Calculated properties

| formula | space group | case | measured | method | remark | result |
|---|---|---|---|---|---|---|
| CdNa2Ge2S6 | Cc, No. 9 | - | - | r²SCAN+D4 | - | formation enthalpy -0.8 eV atom⁻¹ |
| hexagonal La2O3 | P-3m1 | - | - | HSEsol | - | elastic stiffness coefficient c33 142 GPa; elastic stiffness coefficient c44 69.0 GPa; elastic stiffness coefficient c66 46.7 GPa |
| C40 VSi2 | P6422 | - | - | DFT-r2SCAN | - | energy required to separate the solid into free neutral atoms 5.12 eV atom⁻¹ |
| 3C-SiC | - | - | static permittivity 10 (3C) | DFT (LDA) | - | static k value 10 |
| Na2ZnSn2S6 | Fdd2 | - | band gap 2.71 eV (orthorhombic) | rVV10 | - | calculated band gap 1.5 eV |
| CdI2-type HfTe2 | - | - | - | BLYP | it relaxed far from the starting structure | volume 60 Å^3/atom |
| half-Heusler NiHoSb | - | - | volume 20.46 Å³/atom (diffraction) | HSEsol | - | volume 20 Å^3/atom |
| YNiC2 | Amm2 | - | a = 3.572, b = 4.507, c = 6.032 Å (single crystal, 320 K, single-crystal X-ray diffraction, on the paper's own axes) | DFT-PBE | - | a 3.612 Å; unit cell dimension b 4.516 Å; unit cell dimension c 6.003 Å |
| MnWO4 | P2/c | - | volume 11.58 Å³/atom (diffraction) | DFT-PBE | - | volume 12 Å^3/atom |
| VNaSi2O6 | C2/c, No. 15 | - | - | PBE+U | - | shear modulus of a randomly oriented polycrystal 67.2 GPa; polycrystalline Young's modulus E 168 GPa; Poisson coefficient ν in the isotropic approximation 0.252; elastic stiffness coefficient c11 201 GPa; elastic stiffness coefficient c12 84.1 GPa; elastic stiffness coefficient c13 48.7 GPa |
| orthorhombic SiSe2 | - | on the r2SCAN+rVV10 structure | - | G0W0 from HSE06 | - | calculated smallest direct gap 3.94 eV |
| B1 LiCl | - | - | bulk modulus 31.5 GPa (NaCl type, mean cation polyhedral modulus, equals crystal's by symmetry) | r²SCAN+rVV10 | - | bulk elastic modulus 37 GPa |
| β-FeB | - | - | bulk modulus 248 GPa (powder, X-ray diffraction in a diamond anvil cell to 24 GPa) | PBE+D3 | - | bulk elastic modulus 308 GPa |
| D024 Ni3Ti | - | - | formation enthalpy -138.8 kJ/mol (298 K) | r²SCAN+D3 | - | formation enthalpy -0.5 eV atom⁻¹ |
| trirutile-type Ta2MgO6 | - | - | refractive index 2.07 (in the basal plane, direct focusing in a polarizing microscope) | r²SCAN+D3 | of the electrons alone, at long wavelengths | real part of the refractive index 2.16; optical anisotropy Δn 0.0983 |
| Co2SiO4 | Pnma, No. 62 | - | volume 10.56 Å³/atom (diffraction) | optB88-vdW | - | volume 10 Å^3/atom |